ordered Mg<sub>0.875</sub>Zn<sub>0.125</sub>O (space group #10), pressure: 1.5 GPa; PBE0@PBE; computed smallest direct gap 6.284 eV
Hf<sub>2</sub>LaKO<sub>6</sub> (space group #225); r²SCAN; computed smallest direct gap 3.232 eV
ZnCdSeTe (space group #160), (10-10) in-plane biaxial strain of -3.6%; PBE+SOC; computed smallest direct gap 0.435 eV
NbTaO<sub>5</sub> (space group #11); HSE; computed smallest direct gap 3.573 eV
AlH<sub>3</sub> (space group #167), uniaxial strain ε = +2% along [0001]; HSE06@PBE; computed smallest direct gap 3.165 eV; vs experimental value: unstrained AlH3 (R-3c): optical gap = 3.72 eV (powder, UV-vis diffuse reflectance absorption edge)
ordered Sn<sub>0.5</sub>Ge<sub>0.5</sub>S (space group #160); GGA-PBE; computed smallest direct gap 0.357 eV
ordered Ge<sub>0.25</sub>Si<sub>0.75</sub>C (space group #156), uniaxial [0001] strain of +1.5%, laterally clamped; HSE06@PBE; computed smallest direct gap 4.341 eV
In<sub>2</sub>ScBN<sub>4</sub> (space group #156); PBEsol0; computed smallest direct gap 2.270 eV
Zn2SSe (space group P-4m2), -1.5% biaxial strain in the (110) plane; HSE06@PBE; computed smallest direct gap 2.528 eV
GaAuRb<sub>2</sub>F<sub>6</sub> (space group #225); GGA-PBEsol; computed smallest direct gap 0.534 eV
PbSiO<sub>3</sub> (space group #63); rev-vdW-DF2; computed smallest direct gap 1.278 eV
K<sub>2</sub>S<sub>3</sub> (space group #36); rSCAN; computed smallest direct gap 1.576 eV
HgZnSeTe (space group #156); B3LYP; computed smallest direct gap 0.824 eV
MoW<sub>2</sub>Si<sub>6</sub> (space group #21), (010) in-plane biaxial strain of -3.6%; HSEsol (remark: doubtful: the gap is so narrow that the bands may be crossed or inverted); computed smallest direct gap 0.725 eV
Be<sub>2</sub>K<sub>2</sub>AsSb (space group #187); GGA-PBEsol; computed smallest direct gap 0.606 eV
MgSiAs<sub>2</sub> (space group #33); r²SCAN; computed smallest direct gap 1.959 eV; vs experimental value: MgSiAs2 (I-42d): band gap = 1.83 eV
Al<sub>2</sub>YLaO<sub>6</sub> (space group #121); HSE06@PBE; computed smallest direct gap 5.439 eV
InZnPS (space group #160); DFT-LDA; computed smallest direct gap 0.666 eV
Na<sub>2</sub>K<sub>2</sub>OI<sub>2</sub> (space group #139), pressure: 1 GPa; HSE06@PBE; computed smallest direct gap 3.045 eV
cubic PbCsBr<sub>3</sub> (space group #221), pressure: 2 GPa; HSE; computed smallest direct gap 1.977 eV
ordered SnS<sub>0.6</sub>Se<sub>1.4</sub> (space group #8); B3LYP; computed smallest direct gap 1.718 eV
GeBiSbTe4, 2D form, both in-plane lattice constants changed by +2.4%; HSE; computed smallest direct gap 0.667 eV
TiZrPb<sub>2</sub>O<sub>6</sub> (space group #123), starting symmetry: Pmmm; HSE; computed smallest direct gap 2.887 eV; energy relative to the P4/mmm structure 0.00 meV/atom
ordered Mg<sub>0.5</sub>Hg<sub>0.5</sub>Se (space group #6), (001) in-plane biaxial strain of -0.5%; HSE06@PBE; computed smallest direct gap 1.341 eV